Simulation summary

[r²SCAN] cesium calcium iodide (CsCaI3) (Pm-3m): net magnetization = 0.0 μ_B/atom
[r²SCAN] RhHg2 (P4/mmm): net magnetization = 0.0 μ_B/atom
[r²SCAN] NbIr3 (Pm-3m): volume per atom = 15 Å3/atom [experiment: volume = 14.72 Å³/atom (diffraction)]
[r2SCAN+rVV10] CaLa3ON3 (Pmm2): net magnetization = 0.0 μ_B/atom